Computed values

With r2SCAN+rVV10, we obtain for CrIBr2 in C2/m (remark: the magnetic order is undecided) a maximum atomic magnetic moment μ_max of 2.88 Bohr magnetons, a volume magnetization μ_0M of 0.30 T and an energy advantage of parallel spin alignment over the best alternative arrangement of 0.0 meV per magnetic atom.
With DFT (r2SCAN), we obtain for rhombohedral Ca2EuVO6 in #148 a maximum atomic magnetic moment μ_max of 5.92 Bohr magnetons, a volume magnetization μ_0M of 0.55 T and an energy advantage of parallel spin alignment over the best alternative arrangement of 3 meV per magnetic atom.
Calculations on Sr2SiS4 in P21 with DFT (r2SCAN) yield a density ρ of 3.18 g cm⁻³ and a cohesive energy of 4.69 eV/atom. Experiment gives Sr2SiS4 (monoclinic, P21/m) a density of 3.23 g/cm³ (X-ray density).
Calculations on tetragonal BaCe2CoS5 in #140 with DFT (r2SCAN) yield a density ρ of 5.01 g cm⁻³, a signed distance to the hull of all other phases (positive above) of -4 meV atom⁻¹ and a cohesive energy of 5.30 eV/atom.
With DFT (r2SCAN), we obtain for tetragonal LiLuO2 in #141 an atomic volume of 12 Å3/atom.
With DFT (r2SCAN), we obtain for orthorhombic Cs2CuHgO3 in #74 an E_f of -0.9 eV/atom.
With r2SCAN+rVV10, we obtain for orthorhombic Na2NiS2 in #72 an E_f of -0.9 eV/atom.
With DFT (HSE06), we obtain for cubic cobalt monochloride in #225 (start: HSE06) a HSE06 starting-point band gap for G0W0 of 2.51 eV.
Calculations on rhombohedral MnRhO3 in #146 with hybrid DFT (HSE06) yield an E_f of -1.3 eV/atom.
With DFT (r2SCAN), we obtain for monoclinic Sr3Si2As4 in #15 an atomic volume of 27 Å3/atom. In the lab, it shows a volume of 26.78 Å³/atom (diffraction).
Calculations on tetragonal KBaFeH7 in #113 with hybrid DFT (HSE06) yield a computed electronic band gap of 3.6 eV.
With DFT (PBE), we obtain for rhombohedral B3O3N in #160 an E_f of -1.7 eV/atom.
Calculations on tetragonal TlTe3 in #127 with r2SCAN+rVV10 yield an E_f of -0.1 eV/atom.
With r2SCAN+rVV10, we obtain for orthorhombic RbAuTe in #62 a shear modulus of 7 GPa and an elastic modulus of 18.2 GPa.
With TASK, we obtain for cubic ordered SrBr0.5Cl1.5 in #224 a computed electronic band gap of 7.4 eV.
Calculations on tetragonal SrNiF5 in #131 with r2SCAN+U yield a magnetization M of 0.0 μB per atom.